Calculated properties

- PbSiP₂ (I4̄2d, no. 122): DFT (PBEsol) (remark: doubtful: the gap is so narrow that the bands may be crossed or inverted) calculated electronic band gap 0.0 eV
- Mn₂Ni₅Si (Pbam, no. 55): DFT (r2SCAN) net magnetization 1.3 μB per atom
- Ba₆HfTi₃O₁₄ (Amm2, no. 38): DFT (r2SCAN) conduction-band effective mass 0.72 m₀
- NbMoO₅ (Amm2, no. 38), at 2 GPa: SevenNet-0 (machine-learned potential) volume 14 Å³/atom
- TlGaSTe (P3m1, no. 156), biaxial ε_∥ = +2%, (0001) plane: vdW-DF3-opt1 density of electronic states g(E) within roughly 0.2 eV on either side of the Fermi level 0.123 states/eV per atom, strain energy per atom 3.762 meV/atom, average in-plane normal stress (+ tensile, − compressive) 1.151 GPa
- TiRuRhAl (F4̄3m, no. 216), biaxial ε_∥ = +2.4%, (110) plane: TPSS density of electronic states g(E) within roughly 0.2 eV on either side of the Fermi level 0.079 states/eV per atom
- lanthanum oxyorthosilicate (La₂SiO₅) (C2/c, no. 15), biaxial ε_∥ = -3%, (001) plane: DFT (r2SCAN) first-shell Si bond distance (max.) 1.648 Å, out-of-plane strain normal to (001) 1.579 %
- Bi2O3 (P-421c), +1% biaxial strain in the (001) plane: DFT (PBEsol) volume 17 Å³/atom; vs expt.: unstrained Bi2O3 (P-421c): volume 16.91 Å³/atom (diffraction)
- Ca3Ag4In2 (C2/m), -1.2% uniaxial strain along [100]: DFT (r2SCAN) volume 25 Å³/atom
- Hf₃ZrNi₄Ga₂Sb₂ (C2, no. 5): DFT (r2SCAN) volume 18 Å³/atom
- Ti₄NbGa₃ (I4/mmm, no. 139): MACE-MPA-0 (machine-learned potential) min. optical phonon freq. at Γ (imag. as negative) 91.70 1/cm
- molybdenum diphosphide (MoP₂) (C2/m, no. 12): DFT (r2SCAN) formation energy from the elements -0.5 eV atom⁻¹